{"compound": "L12 Ni3Pt", "space_group": "Pm-3m", "system": "at 4 GPa", "method": "DFT (PBE)", "length of lattice vector a [Å]": 3.632, "ρ [g/cm3]": 12.87, "mean distance to the closest neighbouring atom [Å]": 2.568, "shortest Pt nearest-neighbour distance [Å]": 2.568, "longest Pt–neighbour distance in the first coordination sphere [Å]": 2.568, "(V − V0)/V0 [%]": -1.840, "experimental value": "Ni3Pt (Pm-3m) at ambient pressure: a = 3.646 Å (295 K)"}
{"compound": "Al3B3As4P2", "space_group": "Amm2", "method": "PBE+D3(BJ)", "ρ [g/cm3]": 3.300, "mean distance to the closest neighbouring atom [Å]": 2.069, "length of lattice vector a [Å]": 6.821, "lattice constant b [Å]": 3.579, "lattice constant c [Å]": 19.58}
{"compound": "ZnCd2Cl6", "space_group": "P-3m1", "method": "r2SCAN+D3(BJ)", "length of lattice vector a [Å]": 3.725, "lattice constant c [Å]": 17.50, "ρ [g/cm3]": 3.970, "mean distance to the closest neighbouring atom [Å]": 2.583, "shortest Cl nearest-neighbour distance [Å]": 2.507, "longest Cl–neighbour distance in the first coordination sphere [Å]": 2.621}
{"compound": "rocksalt CdS", "system": "+4.5% biaxial strain in the (001) plane", "method": "MACE-MPA-0 (machine-learned potential)", "softest optical mode frequency at q = 0 (negative if unstable) [cm^-1]": -70.94}
{"compound": "ordered Si0.5Ge0.3Sn0.2", "space_group": "R3m", "system": "at 1 GPa", "method": "r2SCAN meta-GGA", "N(E) within ~0.2 eV of EF [states/eV per atom]": 0.180}
{"compound": "L12 Ni3Ge", "method": "WC", "remark": "doubtful", "N(E) within ~0.2 eV of EF [states/eV per atom]": 0.489}
{"compound": "Ni3Mn3SbP2", "space_group": "P-6", "method": "MACE-MPA-0 (machine-learned potential)", "cell volume per atom [Å³/atom]": 13}
{"compound": "Zr2LaKO6", "space_group": "P4/mmm", "method": "DFT-LDA", "effective mass of electrons [m₀]": 0.57}